[PBEsol] Rb2HOBr in P21/m: volume per atom = 26 A^3/atom
[PET-MAD-S 1.6 (machine-learned potential)] orthorhombic TiNb5C2As2 in Amm2: volume per atom = 15 A^3/atom
[MACE-MPA-0 (machine-learned potential)] CaNiSiGe2 in I4mm: volume per atom = 18 A^3/atom
[BEEF-vdW] tetragonal Y2Pd12BiSb in I4/mmm: volume per atom = 18 A^3/atom
[PBEsol] Hf3Ru2Ni in P4/mmm: volume per atom = 16 A^3/atom
[r2SCAN] monoclinic Mg4Ag6InHg in P2/m: volume per atom = 18 A^3/atom
[PET-OMAD-S (machine-learned potential)] cubic Te in Pm-3m: volume per atom = 31 A^3/atom; vs lab value: Te (P3221): volume = 33.77 Å³/atom (diffraction)
[r2SCAN] hexagonal Mn4AlSnC2 in P-6m2 (remark: not the ground state; doubtful): volume per atom = 12 A^3/atom
[MACE-MPA-0 (machine-learned potential)] orthorhombic Zr2Al in Cmcm: volume per atom = 20 A^3/atom
[PBEsol] hexagonal Tl3PO4 in P63: volume per atom = 19 A^3/atom
[HSE06] LuLi2Ag3 in P-3m1: volume per atom = 19 A^3/atom
[SevenNet-0 (machine-learned potential)] SrAgTaS4 in P21/m (remark: doubtful: it relaxed to a cell whose proportions differ from the given one's by over 8%): volume per atom = 28 A^3/atom